Calculated properties

At the DFT (r2SCAN) level, Ti6Ru2Os7Ge5 (space group R3m) shows a cell volume per atom of 14 Å³/atom.
According to DFT (r2SCAN), RbBiSe2 (space group R-3m) has a cell volume per atom of 32 Å³/atom.
At the DFT-PBE level, ThCoSi (space group Cmcm) shows a cell volume per atom of 19 Å³/atom.
At the r2SCAN+U level, BeMn(BO3)2 (space group R-3) shows a cell volume per atom of 8 Å³/atom.
At the r2SCANh level, Li5CuSe3 (space group I-4m2) shows a cell volume per atom of 17 Å³/atom.
At the r2SCAN+rVV10 level, Rb2BrCl (space group R-3m) shows a cell volume per atom of 38 Å³/atom.
According to hybrid DFT (HSE06), Hf(CN2)2 (space group I4/mmm) has a cell volume per atom of 11 Å³/atom.
At the DFT (r2SCAN) level, Ti5Mo5Ge2B4 (space group Cm) shows a cell volume per atom of 13 Å³/atom.
According to r2SCAN+D4, AgNbSe2 (space group P6_3mc) has a cell volume per atom of 20 Å³/atom.
According to DFT (r2SCAN), SrMgMn3Te5 (space group C222_1) has a cell volume per atom of 28 Å³/atom.
According to DFT (r2SCAN), antiperovskite K3AuO has a cell volume per atom of 29 Å³/atom. In experiments on K3AuO (Pm-3m), the volume is 28.78 Å³/atom (diffraction).
At the DFT (r2SCAN) level, Li9Sm3Hg4 (space group C2) shows a cell volume per atom of 20 Å³/atom.